crystal	space group	system	method	remark	result	experiment
monoclinic MgAg2SiS2TeSe	Cc, No. 9	-	PET-OMat-S (machine-learned potential)	-	mean atomic volume 27.5 A^3/atom	-
tetragonal Ta2RuCo	P4/mmm, No. 123	-	SevenNet-l3i5 (machine-learned potential)	-	shear modulus (VRH average) 25.46 GPa; Young's modulus E in the Hill approximation 73.91 GPa; Poisson's ratio (Hill) 0.451; polycrystalline longitudinal elastic wave velocity vl 4.476 km/s; transverse sound velocity vt of the polycrystalline aggregate 1.332 km/s; Debye temperature (elastic) 182.9 K	-
rhombohedral LiGe2	R-3m, No. 166	+2% uniaxial strain along [0001]	DFT-LDA	-	density of states within about 0.2 eV of the Fermi energy 0.334 states/eV per atom; avg. Fermi velocity vF 7.664 10⁵ m/s; strain energy 1.067 meV/atom; axial stress under uniaxial loading (tensile positive) 0.967 GPa	-
Rb2FeSe2	Ibam	-	HISS	doubtful: it relaxed to a cell whose proportions differ from the given one's by over 8%	computed band gap 2.22 eV	-
SrMoCO2	P4/mmm	-	PBEsol+DMFT	-	computed band gap 0.00 eV	-
AgBiOSe	P4/nmm	-	GGA-PBEsol	-	ΔEf -0.69 eV/atom	-
rhombohedral AgScSeS	R3m, No. 160	-	HSE	-	conduction-band effective mass 1.03 m_e	-
tetragonal Cd2Zn2SeTe3	P-4m2, No. 115	-	GGA-PBEsol	-	hole eff. mass (directional harmonic avg.) 0.152 m_e; shear modulus (VRH average) 17.85 GPa; Young's modulus E in the Hill approximation 47.66 GPa; C11 77.09 GPa; C12 26.58 GPa	-
monoclinic CoAu3In2	Cm, No. 8	-	HSEsol	-	net magnetic moment μ 0.30 μB/atom	-
Ba3SSe2	P-3m1	-	MACE-MPA-0 (machine-learned potential)	-	ΔEf -2.06 eV/atom	-
Nb2Sn3Ge	Fdd2	+1.2% uniaxial strain along [001]	r²SCAN	-	mean atomic volume 21.5 A^3/atom	-
monoclinic NbAg4	C2/m, No. 12	-	HSE	doubtful: it includes the strain energy of another functional's geometry	ΔEf 0.40 eV/atom	-
rhombohedral Ca4N2HBr	R-3m, No. 166	-	r²SCAN	doubtful	hole eff. mass (directional harmonic avg.) 3.772 m_e	-
Sr4Ru2CoNiSi4	P1	-	r2SCAN+rVV10	-	density of states within about 0.4 eV of the Fermi energy 0.571 states/eV per atom; relative energy vs. I-42m ordering 5.039 meV/atom	-
hexagonal Hf3Pd2In3	P-62m, No. 189	-	HSE	-	mean atomic volume 20.1 A^3/atom	-
In5GaN5As	Cm	+1% biaxial strain in the (001) plane	DFT-LDA	-	density of states within about 0.4 eV of the Fermi energy 0.069 states/eV per atom	-
trigonal CuAuNiSn2	P3m1, No. 156	-	HSE	-	ΔEf -0.17 eV/atom	-
hexagonal Ti4AlC2S	P-6m2, No. 187	-	r²SCAN	-	density of states within about 0.2 eV of the Fermi energy 0.269 states/eV per atom	-
tetragonal Sr2CrTaO6	P4/mbm, No. 127	-	r²SCAN	not the ground state	strong-absorption onset (α = 10 μm⁻¹) 3.289 eV; 589 nm reflectivity 16.24 %; n at 589 nm 2.350; k (589 nm) 0.011; n at 193 nm 1.899; k (193 nm) 1.465	-
γ-germanium telluride	-	at 2 GPa	DFT-LDA	-	median ħω of optical transitions 1.112 eV; density of states within about 0.4 eV of the Fermi energy 0.194 states/eV per atom	-
tetragonal Fe3CoMnNi	P4mm, No. 99	+0.8% biaxial strain in the (001) plane	PBEsol+SOC	-	net magnetic moment μ 1.82 μB/atom	-
orthorhombic CuCo5	Cmmm, No. 65	-	HSE	doubtful: the cell isn't fully relaxed	ΔEf -0.11 eV/atom	-
trigonal Ba3CaSi2O9	P-3m1, No. 164	-	GGA-PBEsol	-	ΔEf -2.68 eV/atom	-
PdHBr6	C2/m	-	r2SCAN+D3(BJ)	-	mean atomic volume 26.0 A^3/atom	-
triclinic C7H7NO3S	P-1, No. 2	at 4 GPa	PET-MAD-S 1.6+D3(BJ) (machine-learned potential)	-	mean atomic volume 8.2 A^3/atom	C7H7NO3S (P-1) at ambient pressure: volume 10.10 Å³/atom (120 K, diffraction)
tetragonal Cs4KCuO2S	P4/mmm, No. 123	-	GGA-PBEsol	without LO-TO splitting	highest-frequency Γ mode without LO–TO splitting 626 cm-1	-
tetragonal Pu3Sn	P4mm, No. 99	-	GGA-PBEsol	-	net magnetic moment μ 0.00 μB/atom	-
orthorhombic TaVPd4Ni2	C222, No. 21	-	r²SCAN	-	net magnetic moment μ 0.13 μB/atom	-
cubic Cs2LiRhF6	Fm-3m, No. 225	-	HSE	-	mean atomic volume 16.0 A^3/atom	-
triclinic C4H5BrClN3	P-1, No. 2	-	r2SCAN+rVV10	-	mean atomic volume 11.6 A^3/atom	volume 11.97 Å³/atom (158 K, diffraction)
cubic americium dioxide	Fm-3m, No. 225	-	GGA-PBEsol	-	ΔEf -3.15 eV/atom	formation enthalpy -932.3 kJ/mol, or -3.221 eV/atom (298 K, solution calorimetry)
hexagonal Hf2GaN	P6_3/mmc, No. 194	-	HSE	-	ΔEf -1.17 eV/atom	-